Computed values

| formula | symmetry | system | method | atomic volume [A^3/atom] | experiment |
|---|---|---|---|---|---|
| BaSrRhH5 | Imm2 | - | SevenNet-l3i5 (machine-learned potential) | 15.2 | - |
| cubic antiperovskite Ca3GeO | Pm-3m | at 4 GPa | r2SCAN-L | 19.6 | Ca3GeO (Pm-3m) at ambient pressure: volume 21.14 Å³/atom (diffraction) |
| TbCuAs2 | P4/nmm | - | SevenNet-l3i5 (machine-learned potential) | 19.0 | volume 18.83 Å³/atom (293 K, diffraction) |
| In6N2P3As | Cm | - | r2SCAN | 22.3 | - |
| Zr2Nb4Mo2Si3Ge | C2 | - | PBEsol | 16.3 | - |
| Ni2In3 | P-3m1 | -1.2% uniaxial strain along [0001] | CHGNet 0.3.0 (machine-learned potential) | 18.1 | unstrained Ni2In3 (P-3m1): volume 17.65 Å³/atom (diffraction) |
| WTi2Al3 | Amm2 | -1.2% strain applied along the [001] axis | PBEsol | 15.4 | - |
| hexagonal ZrRuP | - | - | PBEsol | 14.9 | - |
| Rh | - | +1% strain applied along the [110] axis | CHGNet 0.3.0 (machine-learned potential) | 14.3 | unstrained Rh (Fm-3m): volume 13.75 Å³/atom (diffraction) |
| Cd3HgTe4 | Fmm2 | +1.5% uniaxial strain along [110] | PET-OMat-S (machine-learned potential) | 36.7 | - |
| RbCuMgS2 | Cmme | - | r2SCAN | 24.3 | - |
| YGaSnSi | P4/mmm | (110)-plane biaxial strain: +2% | HISS | 21.6 | - |
| fcc Fe | Fm-3m | - | EAM (force field) | 11.9 | volume 11.89 Å³/atom (diffraction) |
| Ba2CuO3 | Immm | - | PET-OMAD-S (machine-learned potential) | 16.7 | - |
| Hf2Ga3 | P-1 | - | PET-MAD-S 1.6 (machine-learned potential) | 17.9 | Hf2Ga3 (Fdd2): volume 17.53 Å³/atom (diffraction) |
| Sn4SiCGe4 | P1 | (001)-plane biaxial strain: +1% | PBEsol | 24.0 | - |
| SrHfP2O8 | P-3 | - | MACE-MPA-0 (machine-learned potential) | 14.6 | - |
| Y2TaNbO8 | Pnc2 | at 12 GPa | r2SCAN | 12.1 | - |
| Hf2FePtSb2 | I-42d | (001)-plane biaxial strain: -2.4% | MACE-MPA-0 (machine-learned potential) | 19.6 | - |
| TaRuCu4 | F-43m | - | r2SCAN | 12.5 | - |
| KBiSTe | R3m | R3m chemical order, 50% hetero-pairs | PET-OMAD-S+D3(BJ) (machine-learned potential) | 29.1 | - |
| Ga4NbO8 | C2/m | - | r2SCAN | 11.5 | - |
| TaGe2 | P6222 | - | SCAN | 15.8 | volume 15.79 Å³/atom (diffraction) |
| HfNiGe | Pnma | - | PET-OMat-S (machine-learned potential) | 15.4 | - |